DFT results

rhombohedral AsGa₂In₂P₃ (R3m), +1.5% strain applied along the [0001] axis by r2SCAN => calculated smallest direct gap 0.530 eV
TaW2MoS8 (P-6m2) by PBE+D3(BJ) (remark: doubtful) => density of states within about 0.4 eV of the Fermi level 0.173 states/eV per atom
hexagonal SeZn (P6₄22) by LDA => volume 19.7 Å³ per atom; vs expt.: SeZn (F-43m): volume = 22.55 Å³/atom (diffraction)
Li3As (Fm-3m) by SevenNet-0 (machine-learned potential) => longitudinal speed of sound in a polycrystal 5.101 km/s, transverse speed of sound in a polycrystal 2.683 km/s, elastic Debye temperature 367.8 K
HfTiO4 (Pnc2), +2.4% biaxial strain in the (001) plane, other dimensions held by LAK => electron effective mass 2.10 electron masses
tetragonal InMn₂NaSe₄ (I-42m) by PBE => calculated band gap 1.38 eV
orthorhombic ORb (Immm) by SevenNet-l3i5 (machine-learned potential) => lowest optical phonon at the zone centre (negative if imaginary) 81.26 cm⁻¹
rhombohedral AlLuO₆Sc₂ (R3) by HSE03 => calculated band gap 6.02 eV
trigonal MoN₂W (P3m1) by MACE-MPA-0 (machine-learned potential) => volume 11.8 Å³ per atom
hexagonal AlO₃Y (P6₃/mmc) by PBE0 => calculated band gap 5.93 eV
cubic inverse perovskite Ca₃GeO by PBEsol => formation energy -1.63 eV per atom
InTe, atomically thin sheet by PET-MAD-S 1.6 (machine-learned potential) => mean in-plane Young's modulus of the sheet 41.28 N/m